Simulation summary

crystal; space group; system; theory; remark; result; experiment
MoTiC2; No. 166; (10-10) face, 3.5 Å thick film; r2SCAN; -; density of states within about 0.2 eV of the Fermi level 0.552 states/eV per atom; -
SnSbAs2; No. 160; Al(Sn), 1-in-7 replacement; rVV10; -; density of states within about 0.4 eV of the Fermi level 0.437 states/eV per atom; -
HfRh6Ge3P; P-6m2; As substituting for Ge, 1 in 9; r²SCAN+rVV10; doubtful: it includes the strain energy of another functional's geometry; substitution energy 0.14 eV; -
MgF2; No. 60; -; HSE06; -; "computed widest gap near the Fermi level 9.569 eV; computed gap between filled and empty levels 9.569 eV"; MgF2 (P42/mnm): band gap 12.4 eV (reflectance)
BaMgAu2; R-3m; -; PBEsol; -; "density of states within about 0.2 eV of the Fermi level 0.483 states/eV per atom; mean Fermi velocity 6.249 10⁵ m/s; shear modulus (Hill average) 22.26 GPa; Young's modulus (Hill average) 57.88 GPa; elastic constant C11 92.31 GPa; elastic constant C12 41.68 GPa"; -
GaFeMnV; No. 216; Ni(Mn), 1-in-8 replacement; PBEsol+DMFT; -; "largest lasting moment of a d shell in the paramagnet 0.860 μB; largest instantaneous moment of a d shell 2.068 μB"; -
Ba5Ga2Al3Sn; P-6m2; Cu substituting for Ga, 1 in 6; r2SCAN; -; "lattice constant a 6.038 Å; lattice constant c 11.09 Å; mean distance from the doped site to its 3 nearest neighbours 2.451 Å; change in volume per atom 0.625 %"; -
Pt4RuTa; No. 216; -; HSE06; -; computed band gap 0.00 eV; -
GeBrAt; No. 156; -; r²SCAN+rVV10; -; "lattice constant a 4.181 Å; lattice constant c 6.660 Å"; -
KCaBr3; R-3; (11-20) surface, 7.6 Å film; r2SCAN; -; electron affinity 2.03 eV; -
Sn2TiS6; -; vanadium atom occupying a tin lattice site in a sheet, with 25% vanadium; LDA; -; "net spin moment of the cell 0.948 μB; largest spin moment on one atom 0.716 μB"; -
GaCu2La2; No. 12; Ga(Cu)^{×}, relative to the pure elements, supercell of 35 atoms; MACE-MPA-0 (machine-learned potential); doubtful: it relaxed to a cell whose proportions differ from the given one's by over 8%; defect formation energy -0.57 eV; -
HfNAt; No. 59; -; SCAN+rVV10; doubtful: it includes the strain energy of another functional's geometry; energy of formation -1.67 eV/atom; -
MnP-type WP; Pnma; Cd substituting for W, 1 in 16; r2SCAN; -; density of states within about 0.4 eV of the Fermi level 0.438 states/eV per atom; -
Ag4In; R-3m; -; HSE12s; -; computed band gap 0.00 eV; -
ScCuSe2; P-3m1; -; PBEsol; -; volume 18.5 Å³/atom; -
KGaSe2; C2/c; (001) surface, 10.7 Å film; HSE06; -; "mean distance to the nearest neighbour 2.601 Å; distance between the film's outermost nuclei 9.524 Å; shortest distance between two atoms 2.246 Å"; -
AlCr3Mn2S8; No. 166; S(i)^{×}, 28 atoms per supercell; r2SCAN; -; largest shift of a host atom 1.201 Å; -
AlGa2; No. 123; (001) face, 12.2 Å thick film; LDA (VWN); doubtful; density of states within about 0.2 eV of the Fermi level 0.346 states/eV per atom; -
MoW2Ta; No. 71; -; r2SCAN; -; volume 16.3 Å³/atom; -
B4P3As; No. 156; (11-20) face, 6.5 Å thick film; PBEsol; -; surface energy 1.67 J/m2; -
In3Sr2Ba; No. 123; -; PET-OMat-S (machine-learned potential); doubtful: it relaxed to a cell whose proportions differ from the given one's by over 8%; bulk modulus 30 GPa; -
In2V3HfC2; No. 156; (11-20) face, 6.1 Å thick film; r2SCAN; -; work function 3.73 eV; -
TaZrN3; No. 62; (100) face, 11.4 Å thick film; r2SCAN; -; surface energy 1.22 J/m2; -